Simulation summary

Compound & Symmetry & System & Method & Remark & Calculated band gap [eV] & lab value \\
\hline
Ru2PtNi & P4mm & +2.4% biaxial strain in the (001) plane & DFT (PBE) & - & 0.00 & - \\
HfO2 & Pa-3 & - & HSE06 hybrid DFT & - & 5.44 & HfO2 (monoclinic, P21/c): band gap 5.7 eV \\
MoSeS & - & sheet & GFN1-xTB (tight binding) & - & 1.29 & - \\
B2NP & R3m & - & DFT (PBEsol) & doubtful: the gap is so narrow that the bands may be crossed or inverted & 0.06 & - \\
GaB$_5$N$_4$P$_2$ & No. 38 & - & DFT-LDA & - & 0.19 & - \\
zircon-type ZrSiO$_4$ & - & - & HSE06@PBE & - & 6.89 & band gap 7.1 eV (estimate from synchrotron-excited luminescence spectra) \\
ordered Hf$_{0.875}$Zr$_{0.125}$C & No. 12 & - & DFT-LDA & - & 0.00 & - \\
rhombohedral perovskite LaAlO$_3$ & - & - & DFT (PBE) & - & 4.06 & band gap 5.6 eV (perovskite) \\
ordered Cd$_{0.4}$Zn$_{0.6}$Se$_{0.8}$Te$_{0.2}$ & No. 44 & - & DFT-LDA & - & 0.21 & - \\
BeZn$_2$S$_2$Se & No. 156 & - & HSE06@PBE & - & 3.20 & - \\
CuSr$_{2}$B$_{2}$O$_{6}$ & R$\bar{3}$m, No. 166 & at 12 GPa & DFT (PBE) & - & 0.00 & - \\
AlNbO4 & P-4m2 & on the lattice of GaNbO4 & HSE06 hybrid DFT & - & 3.57 & - \\
Ga$_2$AlBN$_4$ & No. 156 & - & r2SCAN meta-GGA & - & 3.48 & - \\
V$_2$CO & No. 166 & external pressure of 3 GPa & DFT (PBEsol) & - & 0.00 & - \\
NaNO$_3$ & No. 160 & - & revTPSS & - & 2.88 & - \\
ordered NbSSe$_{0.5}$Te$_{0.5}$ & No. 156 & P3m1 atomic arrangement with 31% mixed pairs & optB86b-vdW & - & 0.00 & - \\